DFT results

We ran SevenNet-0 (machine-learned potential) on C_i^{×} in orthorhombic RuPt4NiGe4 in Amm2 (supercell size: 30 atoms, reference: pure elements) and found that its ΔEf is 1.57 eV.

When the (110) surface of MgPd2Sb in Fm-3m (11.4 Å film) is calculated with WC, the DOS near EF (about ±0.2 eV) is 0.370 states/eV per atom.

We ran PBEsol+DMFT on the (001) surface of monoclinic RbTiSe2 in C2/c (11.0 Å thick layer) and found that its calculated band-gap energy is 0.00 eV.

When the (110) surface of tetragonal NbNi in P4/mmm (13.4 Å thick layer) is calculated with PET-OMat-S (machine-learned potential), the surface energy γ is 2.15 J/m^2.

We ran hybrid DFT (HSE06) on the (010) surface of orthorhombic La2In in Pnma (8.3 Å thick layer) and found that its DOS near EF (about ±0.2 eV) is 1.126 states/eV per atom.

When Zr_Ti in tetragonal ScTiNi4Al2 in P4/mmm (1 out of 4) is calculated with BEEF-vdW, the DOS near EF (about ±0.4 eV) is 0.708 states/eV per atom.

We ran HISS+SOC on a nanosheet of orthorhombic TiGeTe4 in Cmc21 (2L) and found that its VBM depth below vacuum is 4.91 eV.

When a sheet of HgNO3I in Pnma (2 layers) is calculated with DFT-LDA, the VBM depth below vacuum is 6.54 eV.

When Cl_S in cubic ordered Mg0.25Zn0.75S in P-43m (1 out of 16) is calculated with hybrid DFT (HSE06), the calculated largest gap near EF is 3.375 eV and the calculated E_LUMO − E_HOMO is 0.000 eV. Experimentally, Mg0.25Zn0.75S (alloy, P63mc) has a band gap of 3.95 eV (film, 300 K, optical transmission).

We ran hybrid DFT (HSE06) on the (10-10) surface of Hf6ZnSn2 in P-62m (6.6 Å film) (remark: doubtful: it includes the strain energy of another functional's geometry) and found that its surface energy γ is 2.02 J/m^2.

When the (10-10) surface of trigonal In2Sn7 in P-31m (9.8 Å thick layer) is calculated with vdW-DF-cx (remark: doubtful: it includes the strain energy of another functional's geometry), the surface energy γ is 0.61 J/m^2.

We ran DFT (PBEsol) on the (11-20) surface of rhombohedral SrIrNiZn in R3m (4.2 Å thick layer) and found that its DOS near EF (about ±0.2 eV) is 0.748 states/eV per atom.

When Sb_Pt in a sheet of HfSnPtS6 (1 out of 4) is calculated with DFT (PBEsol), the energy of substitution is 0.79 eV.

When the (010) surface of Fe2Zr3Si4 in C2/m (5.8 Å film) is calculated with HISS, the net magnetic moment μ is 0.54 Bohr magnetons per atom.

When CaTa2Ru3 in P4/mmm is calculated with HSE12s, the DOS near EF (about ±0.4 eV) is 0.310 states/eV per atom.

We ran rVV10 on monoclinic CoI3 in C2/m and found that its calculated largest gap near EF is 0.485 eV and its calculated E_LUMO − E_HOMO is 0.485 eV.